DFT results

- Ba3Ta4O12 (barium tantalum oxide) in P-6m2: DFT (r2SCAN) net spin moment 0.0 μB per atom
- SrV4O8 in C2/m: r2SCAN+U (remark: the magnetic order is undecided) net spin moment 0.5 μB per atom
- Th3Mg2Zn9 in Immm: DFT (r2SCAN) net spin moment 0.0 μB per atom
- BaFeO3 in P4/mbm: DFT (r2SCAN) net spin moment 0.8 μB per atom; vs lab value: BaFeO3 (cubic perovskite, Pm-3m): saturation moment per atom = 0.7 μB (powder, in a saturating field, magnetisation)